Calculated properties

Crystal  Space group  System  Method  Atomic volume [Å³ per atom]  observed
In3GaTe2Se2  F222  -0.75% biaxial strain in the (010) plane  PBE  30.1  -
YInN₂  P3m1, trigonal  -  RPBE  17.5  -
Mg3Cu3Sb4  P-43m  -  PBE  25.0  -
VZn₃  Pm-3m, cubic  -  PBE  14.0  volume 14.24 Å³/atom (diffraction)